compound	space group	system	method	computed E_gap [eV]	measured
wurtzite AlSb	-	+0.5% (112̄0) biaxial strain	HSE06 hybrid DFT	1.47	unstrained AlSb (F-43m): band gap = 1.63 eV (300 K, bulk)
tetragonal CaTiO₃	I4/mcm	at the lattice parameters of SrTiO₃	B3LYP	3.93	unstrained CaTiO3 (Pnma): band gap = 3.2 eV (powder, 295 K, UV-vis absorption)
monoclinic Ge₂SiN₄	Cc	+1.5% (100) biaxial strain	DFT-LDA	2.44	-
InGaN2	Pmn21	-	DFT-LDA	0.38	In0.5Ga0.5N (alloy, wurtzite, P63mc): band gap = 1.75 eV (film, 295 K, optical absorption)
tetragonal Cs₂Sn₂Cl₃Br₃	P4̄m2	-	GGA-PBE	0.83	CsSnCl1.5Br1.5 (alloy, Pm-3m): band gap = 2.26 eV (diffuse reflectance)
LiOsO3	R-3c	-	GGA-PBEsol	0.00	-
trigonal GaAlN₂	P3m1	(0001) plane strained biaxially by +3%, remaining dimensions unchanged	PBE+D3(BJ)	2.13	-
α-SnO	P4/nmm	(001) plane strained biaxially by +1.6%, remaining dimensions unchanged	PBE+D3(BJ)	0.27	unstrained SnO (P4/nmm): band gap = 0.7 eV (indirect, optical absorption)